Simulation summary

When Rb2PuO2Cl4 (space group C2/m) is calculated with PBEsol, the lattice constant a is 11.40 Å, the lattice constant b is 7.438 Å, the lattice constant c is 5.592 Å and the β of the conventional cell is 97.07 °. In the lab, it shows a = 11.383, b = 7.534, c = 5.503 Å (100 K, X-ray diffraction, on the paper's own axes).
We ran PBEsol on Li4Sn2S5O (space group Cm) and found that its electron effective mass is 0.41 electron masses.
When InAl2As3 (space group Cmc21) is calculated with SevenNet-0 (machine-learned potential), the volume is 25.4 Å³ per atom.
When the (10-10) surface of Ti3Pd4In2 (space group P-3m1) (7.7 Å film) is calculated with r2SCAN, the surface energy is 1.54 J/m².
We ran SevenNet-l3i5 (machine-learned potential) on MgZn2S2Te(100) surface (space group Imm2) (10.0-Å-thick slab) and found that its surface energy is 0.28 J/m².
We ran revTPSS on W2SO5 (space group P4mm) (remark: doubtful: it includes the strain energy of another functional's geometry) and found that its formation energy is -1.63 eV per atom.
When LaPtGa2Al(100) surface (space group Imm2) (8.5-Å-thick slab) is calculated with HSE06, the computed band gap is 0.00 eV.
When the (010) surface of Ca3Zn2As4 (space group C2/m) (4.1 Å film) is calculated with PBEsol, the computed band gap is 0.74 eV.
When the H_{i} (q = 0) defect in Na10SrSn12 (space group I-43m) (pure-element reservoirs, 46-atom supercell) is calculated with PBEsol (remark: doubtful), the formation energy is 0.75 eV.
We ran HSE06 on O substituting for N (site 3 of 4) in InAl2N2P (space group Cm) (1 in 12) and found that its computed widest gap near the Fermi level is 0.686 eV and its computed gap between filled and empty levels is 0.000 eV.
When CrB-type TaB(100) surface (8.2-Å-thick slab) is calculated with BEEF-vdW (remark: doubtful: it includes the strain energy of another functional's geometry), the surface energy is 4.37 J/m².
When the Vac_{N} (q = 0) defect (site 3 of 5) in Ga2Al3N5 (space group R3m) (pure-element reservoirs, 40-atom supercell) is calculated with HSE06 (remark: doubtful: it includes the strain energy of another functional's geometry), the formation energy is 4.20 eV.